Computed values

compound; symmetry; functional; volume [Å³/atom]; measured
calcite lutetium orthoborate; -; r²SCAN; 11; volume 11.31 Å³/atom (diffraction)
ordered WSe1.5S0.5; P-6m2; HSE06+D3; 18; -
Dy2Pt2In; P4/mbm; r²SCAN; 22; -
C12H9BNF5; P1; r2SCAN+rVV10; 10; -
La2SnS5; Pbam; r2SCAN+rVV10; 22; -
Li2Be4CN2; P-3m1; HSE06+D3; 7; -
InTaOF4; P4/mmm; HSE06; 19; -
BaY2Be2As4; R-3m; r2SCAN+rVV10; 23; -
Na2Cu2SeS; Pmmn; r2SCAN+rVV10; 18; -
LiGa6Si; Cmce; r2SCAN+rVV10; 20; -
ScIn2S4; Imma; r2SCAN+rVV10; 23; -
Be3SiAs2Te2; P-4m2; r²SCAN; 21; -
BiNF; R3m; r2SCAN+rVV10; 15; -
HoAuS2; R-3m; r2SCAN+rVV10; 26; -
Ra6Hf5TiO18; C2/m; r²SCAN; 15; -
pre-perovskite lead titanium oxide; -; r2SCANh; 15; volume 14.65 Å³/atom (293 K, diffraction)
scheelite calcium wolframate; -; r2SCAN0; 13; volume 13.03 Å³/atom (diffraction)
NiFe2Al2Te3; P-3m1; r²SCAN; 23; -
Rb4Th2(P2Se6)3; P-1; r2SCAN+rVV10; 29; Rb4Th2(P2Se6)3 (P1): volume 28.71 Å³/atom (223 K, diffraction)
SrCaTaN3; Cc; r2SCANh; 18; -
nickel monogermanide (NiGe); P4/nmm; r²SCAN; 13; NiGe (Pnma): volume 13.40 Å³/atom (diffraction)
SrCuZnAl3; P-6m2; GGA-PBEsol; 18; -
NdLuF6; P321; r²SCAN; 12; -
trifluoramine (NF3); Pa-3; rev-vdW-DF2; 16; -
Ba4Bi3SiO12; R-3; r²SCAN; 15; -
Sr4IrO6; R-3c; r²SCAN; 15; volume 14.79 Å³/atom (diffraction)
HfTa3Ir4Sn4; P-43m; r²SCAN; 20; -
Al5GeO2N5; P6_3mc; r²SCAN; 10; -
Co3Si7; Im-3m; r²SCAN; 12; -
NbNCl; Pmmn; r²SCAN; 19; -
(NO)(SO2)(BF4); P1; rev-vdW-DF2; 15; -
thallium antimony ditelluride (TlSbTe2); R-3m; rev-vdW-DF2; 34; volume 32.93 Å³/atom (diffraction)